DFT results

Within SevenNet-l3i5 (machine-learned potential), orthorhombic CuZnO2 (Pmc2_1) (remark: without LO-TO splitting) is found to have a highest zone-center phonon frequency of 455 cm-1.
trigonal W2MoS6 (P3m1) (+1.5% equibiaxial strain in (0001)) was studied in rVV10, where its volume equals 18.9 Å³/atom.
tetragonal GeSiC2 (I-42d) was studied in PBE+D3(BJ), where its volume equals 11.1 Å³/atom.
Within PBEsol, orthorhombic yttrium orthotantalate (Cmmm) (remark: without LO-TO splitting) is found to have a highest zone-center phonon frequency of 803 cm-1. Measurements on YTaO4 (C2/c) find a highest zone-centre phonon of 825 cm⁻¹ (powder, Raman at room temperature).
monoclinic Ge3Si (C2/m) was studied in PBEsol, where its lattice constant a equals 14.75 Å, its lattice constant b equals 3.959 Å, its lattice constant c equals 6.854 Å, its density equals 4.609 g/cm³, its mean distance to the nearest neighbour equals 2.416 Å and its β of the conventional cell equals 117.7 °.
LiIrIn2 (Fm-3m) was studied in vdW-DF-cx, where its density of states within about 0.2 eV of the Fermi level equals 0.376 states/eV per atom, its mean Fermi velocity equals 8.770 10⁵ m/s, its shear modulus (Hill average) equals 39.16 GPa, its Young's modulus (Hill average) equals 105.2 GPa, its elastic constant C11 equals 131.3 GPa and its elastic constant C12 equals 101.8 GPa.
Within LDA, trigonal Ge3Br2I4 (P-3m1) is found to have an elastic constant C13 of 11.09 GPa, an elastic constant C33 of 26.55 GPa, an elastic constant C44 of 6.49 GPa and a Poisson's ratio (Hill average) of 0.285.
monoclinic Au2CuInSn4 (P2/m) was studied in WC, where its density of states within about 0.2 eV of the Fermi level equals 0.426 states/eV per atom.